* CuGe2LaSi (I4mm): DFT (PBEsol) lowest optical phonon at the zone centre (negative if imaginary) 93.60 cm⁻¹, resistivity from phonons at 300 K (in the basal plane) 12.71 μΩ cm, resistivity from phonons at 300 K (along c) 56.26 μΩ cm, electron-phonon coupling constant λ 0.462, electrons' mean free path at 300 K 8.680 nm
* At6H3LaSc2 (Cm): PET-MAD-S 1.6+D3(BJ) (machine-learned potential) lowest optical phonon at the zone centre (negative if imaginary) 47.13 cm⁻¹
* As2B5Bi2Sb (R3m): TASK hole mass (harmonic mean over directions) 0.149 m_e
* BiSBr (P21/m): r2SCAN+D3(BJ) (remark: without LO-TO splitting) highest zone-center phonon 260 cm-1 [measured: BiSBr (Pnma): highest zone-centre phonon = 287 cm⁻¹ (at room temperature, by Raman spectroscopy, on crystals)]
* F6RhSr (R-3), cell parameters taken from CaRhF6: vdW-DF-cx density of states within about 0.2 eV of the Fermi level 0.917 states/eV per atom, spin polarisation near the Fermi level -96.09 %, largest spin moment on one atom 0.635 μB
* AuLuNi4 (F-43m): DFT (PBEsol) density of states within about 0.2 eV of the Fermi level 1.101 states/eV per atom
* AgAlTi2 (P4/mmm): DFT (PBEsol) formation energy -0.19 eV/atom
* BaN3V (Cmcm), under 16 GPa pressure: r2SCAN meta-GGA volume 13.7 Å³/atom
* Ga2MoVZr2 (P-4m2): DFT-LDA density of states within about 0.2 eV of the Fermi level 0.644 states/eV per atom
* Cu2S2SiTe (Imm2), under 4 GPa pressure: DFT (PBEsol) (remark: doubtful) mean electronic relative permittivity 10.59, long-wavelength refractive index (mean over directions) 3.254
* AlB2-type HfB2 (P6/mmm), +3% uniaxial strain along [11-20]: TM density of states within about 0.2 eV of the Fermi level 0.100 states/eV per atom, energy relative to the unstrained cell 15.38 meV/atom, uniaxial stress, positive in tension 16.59 GPa
* CdCu2Se4Si (Pmn21), ε_[010] = +1%, uniaxial: DFT (PBEsol) (remark: without LO-TO splitting) highest zone-center phonon 403 cm-1
* TlCuTe (P4/nmm): DFT-LDA (remark: doubtful: it relaxed to a cell whose proportions differ from the given one's by over 8%; without LO-TO splitting) highest zone-center phonon 178 cm-1
* Bi2O6Sr (P-31m), ε_biax = +1.5% in the (10-10) plane: HSE06 hybrid DFT volume 16.2 Å³/atom [measured: unstrained Bi2O6Sr (P-31m): volume = 15.77 Å³/atom (diffraction)]
* K2CdHgSb2 (P-6m2): DFT-LDA calculated band gap 0.00 eV
* INaO6Pt (P312): DFT (PBEsol) electron effective mass 0.96 m_e
* MoSi6W2 (Fmmm): PET-OMAD-S (machine-learned potential) bulk modulus 211 GPa
* FSeY (P63mc), cell parameters taken from BiSeF: DFT (PBEsol) (remark: without LO-TO splitting) highest zone-center phonon 279 cm-1
* HSY (P63/mmc): r2SCAN meta-GGA volume 15.2 Å³/atom
* Co2CrIn Heusler alloy, cell parameters taken from TiCo2In: DFT (PBEsol) lowest optical phonon at the zone centre (negative if imaginary) 176.7 cm⁻¹
* Li3Zn (P4/mmm): r2SCAN+SOC formation energy -0.06 eV/atom
* ZnB2O4 (Cccm): HSE06 hybrid DFT lowest optical phonon at the zone centre (negative if imaginary) -96.95 cm⁻¹
* Ag2InS4Sc (I-4): PET-MAD-S 1.6 (machine-learned potential) transverse speed of sound in a polycrystal 1.486 km/s, elastic Debye temperature 173.1 K
* Fe5O3Zr (P31m), cell parameters taken from ZrTi5O3: DFT (PBEsol) magnetic moment 1.60 μB/atom
* S3TeZn4 (P3m1): HSE06 hybrid DFT calculated smallest direct gap 1.243 eV
* As4Br4SSe3 (Cm): DFT-LDA electron effective mass 0.22 m_e
* rock-salt ScN (Fm-3m), +3% biaxial strain in the (110) plane, other dimensions held: optB88-vdW calculated band gap 0.00 eV [measured: unstrained ScN (Fm-3m): band gap = 0.9 eV]
* NiO (R-3m), -2.25% uniaxial strain along [11-20]: SevenNet-l3i5 (machine-learned potential) volume 9.3 Å³/atom [measured: unstrained NiO (Fm-3m): volume = 9.12 Å³/atom (diffraction)]
* Cd2Hg5Te7 (R3m): r2SCAN meta-GGA density 7.098 g/cm³, mean distance to the nearest neighbour 2.843 Å, lattice constant a 4.648 Å, lattice constant c 79.55 Å, mean distance from the Cd site to its 4 nearest neighbours 2.841 Å
* Ba2CdS4Sr (P2/m): r2SCAN meta-GGA (remark: without LO-TO splitting) highest zone-center phonon 261 cm-1
* In2Al3Sb5 (Imm2): PET-MAD-S 1.6 (machine-learned potential) bulk modulus 47 GPa
* MgCdZn2Te3Se (Cm): r2SCAN meta-GGA static dielectric constant 9.7